Calculated properties

revTPSS gives Ge2IrPt3Si2 [Pm] a density of states within about 0.2 eV of the Fermi level of 0.244 states/eV per atom. DFT (PBE) predicts that Ag4CuNiSn2 [Pm] (-1.2% biaxial strain in the (001) plane) has a density of states within about 0.2 eV of the Fermi level of 0.393 states/eV per atom, an energy relative to the unstrained cell of 1.346 meV/atom and a mean in-plane stress, positive in tension of -0.981 GPa. r2SCAN meta-GGA gives As2Ba3La [Immm] a density of states within about 0.2 eV of the Fermi level of 0.759 states/eV per atom. DFT-LDA gives AsNiSe3 [C2/m] (shear strain of +4.5% between the [100] and [010] directions) a density of states within about 0.2 eV of the Fermi level of 0.603 states/eV per atom. LAK gives GeIr2Pt2Si3 [Pm] (+3% uniaxial deformation along [100]) a density of states within about 0.2 eV of the Fermi level of 0.159 states/eV per atom. DFT (PBEsol) predicts that MoN2Ti [P-3m1] (in the ZrMoN2 lattice) (remark: doubtful) has a density of states within about 0.2 eV of the Fermi level of 0.310 states/eV per atom. DFT (PBE) predicts that ZrTiSi2 [Pmn21] (+2.4% biaxial strain in the (001) plane) has a density of states within about 0.2 eV of the Fermi level of 0.307 states/eV per atom, an energy relative to the unstrained cell of 15.92 meV/atom and a mean in-plane stress, positive in tension of 6.616 GPa. r2SCAN meta-GGA gives CGePbSn [R3m] a density of states within about 0.2 eV of the Fermi level of 0.194 states/eV per atom and a mean Fermi velocity of 4.831 10⁵ m/s. SCAN predicts that AuCd4Rh [I422] has a density of states within about 0.2 eV of the Fermi level of 0.197 states/eV per atom. DFT (PBEsol) predicts that lanthanum nickel borocarbide (LaNi2B2C) [I4/mmm] (remark: doubtful) has a density of states within about 0.2 eV of the Fermi level of 0.368 states/eV per atom. DFT (PBEsol) predicts that AlCu2Pt [R-3m] (in the NiCu2Al lattice) has a density of states within about 0.2 eV of the Fermi level of 0.355 states/eV per atom, a mean Fermi velocity of 6.804 10⁵ m/s, a Drude plasma energy (mean over directions) of 6.852 eV, a Drude plasma energy (in the basal plane) of 7.727 eV, a Drude plasma energy (along c) of 4.627 eV and a resistivity times mean free path, ρλ (mean over directions) of 8.482 10⁻¹⁶ Ω m². DFT-LDA gives CoLa2O6Sn [Fm-3m] (at a pressure of 10 GPa) a density of states within about 0.2 eV of the Fermi level of 0.163 states/eV per atom and a largest spin moment on one atom of 0.000 μB. rVV10 gives rock salt hafnium(IV) carbide a density of states within about 0.2 eV of the Fermi level of 0.141 states/eV per atom, a shear modulus (Hill average) of 177.7 GPa, a Young's modulus (Hill average) of 425.4 GPa, an elastic constant C11 of 494.6 GPa, an elastic constant C12 of 104.0 GPa and an elastic constant C44 of 166.8 GPa. In the lab, HfC (Fm-3m) shows a shear modulus of 186 GPa (average shear modulus), a Young's modulus of 461 GPa (room-temperature experiment of Brown et al. 1966), a C11 of 500 GPa, a C12 of 114 GPa (B1 NaCl, 298 K) and a C44 of 180 GPa. WC gives L10 FeNi [P4/mmm] a density of states within about 0.2 eV of the Fermi level of 0.647 states/eV per atom, a mean Fermi velocity of 4.544 10⁵ m/s, a spin polarisation near the Fermi level of -28.05 % and a largest spin moment on one atom of 2.515 μB. Experiment gives Fe0.5Ni0.5 (alloy, Fm-3m) an ordered moment of 2.54 μB (single crystal, for Fe, 300 K, disordered, neutron scattering). DFT-LDA gives Hf2NO [R-3m] a density of states within about 0.2 eV of the Fermi level of 0.360 states/eV per atom and a mean Fermi velocity of 7.655 10⁵ m/s. DFT (PBEsol) gives C3Ge5 [P3m1] (at a pressure of 12 GPa) a density of states within about 0.2 eV of the Fermi level of 0.264 states/eV per atom.